Calculated properties

ordered Sc0.5Al0.5N [#156], biaxially strained by -1.6% in the (0001) plane; DFT-PBEsol; energy relative to the unstrained cell: 4.865 meV/atom; mean in-plane stress, positive in tension: -4.032 GPa
WMo2STe3Se2 [Cm], -1.5% biaxial strain in the (001) plane; r2SCAN+rVV10; longest distance from Mo to its first shell of neighbours: 2.716 Å; strain normal to the (001) plane: 1.047 %
Hg3 Pb1 S4 [#121]; DFT-HSE06; formation energy: -0.3 eV per atom
Sn2 Zn1 Zr1 [#123], under 1.5 GPa pressure; LDA (VWN); density of states within about 0.2 eV of the Fermi level: 0.557 states/eV per atom; mean Fermi velocity: 6.643 10⁵ m/s
Al1 B3 P4 [#8], biaxially strained by -0.8% in the (010) plane; DFT-r2SCAN; energy relative to the unstrained cell: 2.085 meV/atom; mean in-plane stress, positive in tension: -2.940 GPa
Sc2 Se4 Ti1 [#65], lattice fixed to that of Sc2HfSe4; DFT (LDA) (remark: doubtful: the smearing may have much effect on the result); magnetic moment: 0.0 μB per atom
Ca1 I6 Rb1 Sb1 [#149], biaxially strained by +1.5% in the (0001) plane; DFT-r2SCAN; energy relative to the unstrained cell: 1.321 meV/atom; mean in-plane stress, positive in tension: 0.300 GPa
AlBAs2 [P-4m2], -3% biaxial strain in the (100) plane; DFT-PBEsol; lowest optical phonon at the zone centre (negative if imaginary): 59.58 cm⁻¹
CaCu2C2 [Fddd]; DFT-HSE06; volume: 12 Å³ per atom
Cu1 Pt2 Zn1 [#119]; DFT-PBEsol; formation energy: -0.2 eV per atom
C4 Mo1 Ti2 Zr1 [#47]; DFT-PBEsol (remark: without LO-TO splitting); highest zone-center phonon: 708 cm⁻¹
Zn4S3Te [R3m]; r2SCAN+SOC; volume: 22 Å³ per atom
ordered Sn0.375Si0.125Ge0.5 [#25], under 6 GPa pressure; DFT-r2SCAN; density of states within about 0.2 eV of the Fermi level: 0.027 states/eV per atom
ordered SnS1.5Te0.5 [#156]; rVV10; formation energy: -0.3 eV per atom
Ir1 Nb1 Zr2 [#40]; DFT (LDA); density of states within about 0.2 eV of the Fermi level: 0.974 states/eV per atom
Eu1 La1 Po2 [#123], strained +0.75% in shear between [001] and [100]; PBEsol+SOC; density of states within about 0.2 eV of the Fermi level: 0.683 states/eV per atom; largest spin moment on one atom: 6.589 μB; largest orbital moment on one atom, in size: 0.137 μB
ordered Cs0.5Rb1.5Te [#115]; DFT-HSE06; density: 3.287 g/cm³; mean distance to the nearest neighbour: 3.742 Å; lattice constant a: 6.130 Å; lattice constant c: 8.666 Å; mean distance from the Te site to its 8 nearest neighbours: 3.754 Å
Li3 Sb1 [#71]; DFT-PBEsol (remark: doubtful); hole mass (harmonic mean over directions): 0.276 m_e
Ga1 Nb1 O4 [#63]; DFT-PBEsol (remark: without LO-TO splitting); highest zone-center phonon: 902 cm⁻¹
ordered In0.8Al0.2As0.8Sb0.2 [#160], strained +2.25% in shear between [1-100] and [11-20]; DFT-r2SCAN (remark: without LO-TO splitting); highest zone-center phonon: 357 cm⁻¹
Ti2MoSn [Cmcm]; DFT-PBEsol (remark: doubtful); electron-phonon coupling constant λ: 0.184; electrons' mean free path at 300 K: 6.973 nm
H [#194], under 1 GPa pressure; sX-LDA; volume: 7 Å³ per atom
Ag2 Mn1 S4 Sn1 [#121]; PBEsol+SOC; largest spin moment on one atom: 4.165 μB; largest orbital moment on one atom, in size: 0.003 μB
ordered WS1.5Te0.25Se0.25 [#8]; vdW-DF-C09; volume: 19 Å³ per atom
Ca1 Cu2 Si1 Te4 [#121]; DFT (LDA); theoretical band gap: 0.8 eV
InNiSe2 [P-6m2]; SOGGA (remark: doubtful); density of states within about 0.4 eV of the Fermi level: 0.724 states/eV per atom
cubic perovskite BaNbO3; DFT-r2SCAN (remark: without LO-TO splitting); highest zone-center phonon: 523 cm⁻¹
Be1 O2 [#205], biaxially strained by +2% in the (001) plane; DFT-r2SCAN (remark: without LO-TO splitting); highest zone-center phonon: 952 cm⁻¹
Cu3 Ga1 Y2 [#8]; DFT-PBEsol (remark: without LO-TO splitting); highest zone-center phonon: 226 cm⁻¹
Nb1 Pt3 [#221]; PET-OMat-S (machine-learned potential); shear modulus (Hill average): 79.18 GPa; Young's modulus (Hill average): 214.6 GPa; elastic constant C11: 330.7 GPa; elastic constant C12: 204.9 GPa; elastic constant C44: 92.35 GPa; Poisson's ratio (Hill average): 0.355
Li1 S8 [#2]; r2SCAN+D3(BJ); volume: 21 Å³ per atom
AgNO3 [R-3c]; SevenNet-l3i5 (machine-learned potential); volume: 14 Å³ per atom; vs experiment: AgNO3 (Pbca): volume = 12.97 Å³/atom (diffraction)